Calculated properties

full-Heusler LiPd2Ge by HSEsol → θ_Debye 298 K [observed: Debye temperature 244 K (from the heat capacity's T³ term, on a polycrystal)]
naquite (FeSi) by HSEsol → θ_Debye 684 K [observed: Debye temperature 680 K (single crystal, from elastic constants, from measured low-temperature elastic constants)]
alpha-Ti by HSE06 hybrid DFT → θ_Debye 510 K [observed: Debye temperature 420 K (low-temperature value)]
wurtzite BeO (P63mc) by HSE06+D3 → θ_Debye 1295 K [observed: Debye temperature 1200 K (approximate)]
YNiC2 (Amm2) by r²SCANh → θ_Debye 617 K [observed: YNiC2 (Cm): Debye temperature 620 K (polycrystal, calorimetric, relaxation calorimetry)]
rock-salt RbF (Fm-3m) by B3LYP → θ_Debye 225 K [observed: Debye temperature 228 K]
GdMnO3 (Pnma) by PBE0 → θ_Debye 479 K [observed: Debye temperature 474 K (orthorhombic, 300 K)]
CdSiP2 (I-42d) by PBE0 → θ_Debye 399 K [observed: Debye temperature 282 K (chalcopyrite)]